{"formula": "Al2PSb", "sg": "R3m, #160", "xc": "r²SCAN+rVV10", "calculated bandgap [eV]": 0.74}
{"formula": "Bi4PtPd3La4", "sg": "P-43m, #215", "xc": "HSE06", "calculated bandgap [eV]": 0.28}
{"formula": "ZnRhPtSc", "sg": "I-4m2, #119", "xc": "HSE06", "calculated bandgap [eV]": 0.00}
{"formula": "Ir5Mn", "sg": "P2/m, #10", "xc": "LDA", "calculated bandgap [eV]": 0.00}
{"formula": "Sn2CaN2", "sg": "R-3m, #166", "xc": "r²SCANh", "calculated bandgap [eV]": 1.88}
{"formula": "AlAsO4", "sg": "I-4", "case": "+3% biaxial strain in the (001) plane, other dimensions held", "xc": "HSE06", "calculated bandgap [eV]": 6.35}
{"formula": "OsNb11", "sg": "Immm, #71", "case": "under an applied pressure of 6 GPa", "xc": "HISS", "calculated bandgap [eV]": 0.00}
{"formula": "PtWNb6", "sg": "I4/mmm, #139", "xc": "optB88-vdW", "calculated bandgap [eV]": 0.00}
{"formula": "AlGa3N2Sb2", "sg": "Cmm2, #35", "xc": "PBEsol", "calculated bandgap [eV]": 0.00}
{"formula": "MoO3", "sg": "P63", "case": "+1.2% biaxial strain in the (10-10) plane", "xc": "B1WC", "calculated bandgap [eV]": 3.57, "experimental value": "unstrained MoO3 (Pnma): band gap = 2.8 eV (powder, diffuse reflectance)"}
{"formula": "hexagonal close-packed rhenium", "xc": "WC", "calculated bandgap [eV]": 0.00, "experimental value": "band gap = 0 eV (a metal, no gap)"}
{"formula": "Cu3N (copper(I) nitride)", "sg": "Pm-3m, #221", "case": "under biaxial strain of +0.8% in the (110) plane", "xc": "HISS", "calculated bandgap [eV]": 1.23, "experimental value": "unstrained Cu3N (Pm-3m): band gap = 1.75 eV"}
{"formula": "Sc3Pd2Ag", "sg": "P4/mmm", "xc": "HSE03", "calculated bandgap [eV]": 0.00}
{"formula": "γ-Si3N4", "sg": "Fd-3m", "case": "+3% biaxial strain in the (111) plane, other dimensions held", "xc": "sX-LDA", "calculated bandgap [eV]": 3.85, "experimental value": "unstrained Si3N4 (cubic spinel, Fd-3m): band gap = 4.8 eV (powder, soft X-ray absorption and emission spectroscopy)"}
{"formula": "Cs2Rb2AuI3", "sg": "Cmmm", "xc": "HSE06", "calculated bandgap [eV]": 3.88}
{"formula": "rhombohedral Al4C3", "sg": "R-3m", "xc": "DD-r²SCANH", "calculated bandgap [eV]": 2.42, "experimental value": "band gap = 3.0 eV (approximate value)"}